Computed values

| compound | space group | system | theory | calculated VBM–CBM gap [eV] | expt. |
|---|---|---|---|---|---|
| PbZn3Te4 | R3m | on the lattice of HgZn3Te4 | PBE0-1/3 | 2.3 | - |
| PtPd3 | I4/mmm | - | DFT-PBEsol | 0.0 | - |
| Al3BN3Sb | P3m1 | - | DFT-r2SCAN | 0.0 | - |
| zinc-blende aluminum arsenide | - | +0.5% biaxial strain in the (111) plane | DD-r2SCANH | 2.3 | unstrained AlAs (F-43m): band gap 2.16 eV (298 K) |
| Cu2InAlO4 | P2/m | - | DD-PBE0 | 2.8 | - |
| Sc4Ta4Sn3Ge | I4mm | - | HSE12s+SOC | 0.0 | - |
| MgHg6Te7 | R3m | +1.6% uniaxial strain along [0001] | DFT-HSE06 | 0.2 | - |
| Ca4NPTe | Cmcm | on the lattice of Ca4NAsTe | DD-r2SCANH | 1.9 | - |
| ZrSnO4 | I-4m2 | - | DFT-HSE06 | 5.0 | - |
| MoPt2-type VPt2 | Immm | +2% biaxial strain in the (001) plane, other dimensions held | DFT-PBEsol | 0.0 | - |
| NbRuRhCu | Pmmm | - | TM | 0.0 | - |
| Sc3RuRh2Ga3 | P-62m | - | MS2 | 0.0 | - |
| WRu2Ga | P4/mmm | - | r2SCAN+D3(BJ)-ATM+SOC | 0.0 | - |
| hexagonal boron nitride | - | - | DFT-HSE06 | 5.5 | band gap 6.0 eV (hexagonal, direct) |
| SrCaSSe | R3m | - | DFT-HSE06 | 3.2 | - |
| Ta5Sn | Cmmm | - | DFT-HSE06 | 0.0 | - |
| cesium lead bromide | Cmcm | +2.4% biaxial strain in the (010) plane | HISS+SOC | 2.9 | - |
| MoPt | Amm2 | - | DFT-HSE06 | 0.0 | - |
| ZnGaAlS2O2 | C2 | -1% biaxial strain in the (001) plane | MGGAC | 2.3 | - |
| Pd5SnSe2 | I4/mmm | +3% biaxial strain in the (001) plane, other dimensions held | r2SCAN+D3(BJ) | 0.0 | - |
| Cd6SeS3Te2 | C2 | +3.6% shear strain between [100] and [010] | DFT-HSE06 | 1.4 | - |
| ordered Al0.75In0.25As | P-43m | at 1.5 GPa | GLLB-SC | 2.5 | - |
| AgGaSSe | C2/m | on the lattice of InGaSSe | SCAN+rVV10 | 0.0 | AgGaSSe (alloy, I-42d): band gap 2.33 eV (nanostructure, UV-vis absorption edge extrapolation) |
| CsKRb2Li4Te4 | I4mm | -0.75% biaxial strain in the (001) plane | HLE16 | 3.7 | - |
| ZnTiIrGa | F-43m | on the lattice of MgTiIrGa | DFT-HSE06 | 0.6 | - |
| K2MgGeSe4 | I-42m | - | DD-RSH-CAM | 3.8 | - |
| ordered Si0.5Sn0.5 | Imm2 | -4.5% uniaxial strain along [001], other dimensions held | PBEsol+D3(BJ) | 0.0 | - |
| LaGa6 | P4/mmm | - | DFT-HSE06 | 0.0 | - |
| BeAg2GeS4 | I-4 | +3.38% shear strain between [110] and [001] | DFT-PBEsol | 1.3 | - |
| Ga2AlN2P | P3m1 | +2% biaxial strain in the (11-20) plane, other dimensions held | DFT-PBEsol | 0.0 | - |
| Na2GeBr4 | Cmmm | on the lattice of Na2SnBr4 | DFT-HSE06 | 3.4 | - |
| lithium tetraselenophosphate | I-42m | - | PBE0 | 3.8 | - |